Task: estimate the v2-sregTM result for MgGeN2 (space group I-42d, #122).
Answer: electron band mass 0.24 m_0

Task: estimate the PET-OMAD-S (machine-learned potential) result for BiTe (space group Fm-3m, #225).
Answer: V/N 32.6 A^3/atom
Experiment gives it a volume of 33.85 Å³/atom (diffraction).

Task: estimate the SevenNet-l3i5 (machine-learned potential) result for K2TlAsCl6 (space group R3, #146).
Answer: V/N 33.0 A^3/atom

Task: estimate the DFT (PBEsol) result for K2ZnO2 (space group Ibam, #72) (remark: without LO-TO splitting).
Answer: highest optical phonon frequency at Γ 479 cm-1